Fe1 Ru1 Si1 V1 (F-43m) by r2SCAN meta-GGA => mass per unit volume 8.04 g/cc, energy relative to the most stable decomposition products 38 meV atom⁻¹, crystal binding energy relative to isolated atoms 5.54 eV atom⁻¹, electronic DOS g(EF) 0.50 per eV per atom
chromium diboride (I41/amd) by r2SCAN meta-GGA => volume 7.8 Å^3/atom; vs measured: CrB2 (P6/mmm): volume = 7.82 Å³/atom (diffraction)
Fe1 Pd14 Ti5 (P4/m), double counting: fixed, bands: pbesol, kelvin: 600 by PBEsol+DMFT at 600 K with a fixed double counting => smaller of the magnetic-ion shares of the valence and conduction band edge states in DMFT, taken as 0 when no gap exists or a wide band sets it 0.00 %
Co1 Ge1 Mn2 (I-4m2) by LDA, by the generalised Bloch theorem => spin-spiral energy gain over the lowest collinear state from the generalized Bloch theorem 4.2 meV per magnetic atom, spin-spiral wavelength λ (generalised Bloch theorem) 18 Å
molybdenum ferrite (C2/m) by r²SCAN+U => net magnetization after relaxing the spin orientations 0.09 T, resultant moment per magnetic site with spin orientations relaxed 0.20 μB
Rh6 Sb1 Te15 (R3) by r2SCAN meta-GGA => volume 25.0 Å^3/atom
Li8LuScTi4Te13 (P3m1), double counting: fixed, bands: r2scan, kelvin: 600 by r²SCAN+DMFT at 600 K with a fixed double counting => smaller of the magnetic-ion shares of the valence and conduction band edge states in DMFT, taken as 0 when no gap exists or a wide band sets it 0.00 %
iron orthotantalate (I41md) by r²SCAN+U => largest site-resolved magnetic moment 4.00 μB, magnetic polarization J 0.00 T, magnetic energy difference ΔE = E_other − EFM (lowest-energy other order) -86 meV per magnetic atom; vs measured: FeTaO4 (P42/mnm): ordered moment = 2.96 μB (for Fe, 77 K)
Cs2 Ni1 O3 (Cmcm) by r2SCAN meta-GGA => shear modulus G 13 GPa, Young's modulus 34 GPa
F6 Ni1 Ti1 (P-31m) by r²SCAN+rVV10 (remark: the magnetic order is undecided) => magnetic moment per atom 0.25 Bohr magnetons per atom
C2 Mo3 (R-3c) by r2SCAN meta-GGA => r2SCAN logarithmically averaged phonon energy ħω_log 16.6 meV, defect-free London length λL with the r2SCAN functional 70 nm, ξ_clean (r²SCAN) 5 nm, relative spread of the superconducting gap Δk across the Fermi surface in r2SCAN 21 %, r2SCAN-calculated λ × mean-squared phonon energy 1330 meV²
lithium nitridoferrate(III) (Ibam) by DFT-LDA => largest site-resolved magnetic moment 1.73 μB, magnetic polarization J 0.00 T, magnetic energy difference ΔE = E_other − EFM (lowest-energy other order) -92 meV per magnetic atom